Computed values

α-stannous sulfide (Pnma) | PBE+D3 | mean atomic volume: 23.8 Å3/atom [measured: volume = 24.31 Å³/atom (diffraction)]
ThOTe (P4/nmm), on the r2SCAN structure | r2SCANh (remark: it relaxed far from the starting structure) | calculated minimum direct energy gap: 1.59 eV [measured: optical gap = 1.45 eV (at an unstated temperature, by optical absorption, on a single crystal)]
Sr2Si5N8 (Pmn2_1) | MS2 | enthalpy of formation: -1.23 eV atom⁻¹
cubic rubidium hexabromotellurate(IV) | HSE06 hybrid DFT | mean atomic volume: 37.0 Å3/atom
CsCl-type ScPt | revPBE+D3 | lattice parameter a: 3.241 angstrom [measured: a = 3.27 Å (CsCl type)]
Heusler Pd2TiSn (Fm-3m) | HSE06+D3 | lattice parameter a: 6.301 angstrom [measured: a = 6.335 Å (cubic MnCu2Al-type full Heusler, 300 K, powder XRD)]
cristobalite-like boron orthophosphate | vdW-DF2 | enthalpy of formation: -2.33 eV atom⁻¹
MoSi2-type Hf2Cu | r2SCAN meta-GGA | lattice parameter a: 3.158 angstrom | lattice parameter c: 11.129 angstrom [measured: a = 3.17, c = 11.133 Å (MoSi2 type)]
CsYTe3O8 (R-3) | r2SCAN+rVV10 | enthalpy of formation: -1.88 eV atom⁻¹
K2CuNbS4 (Fddd) | optB86b-vdW | enthalpy of formation: -1.12 eV atom⁻¹
Na3Li(SO4)2·6H2O (R3c) | HSEsol | mean atomic volume: 9.4 Å3/atom
hambergite (Be2(BO3)(OH)) | DFT (PBE) | enthalpy of formation: -2.36 eV atom⁻¹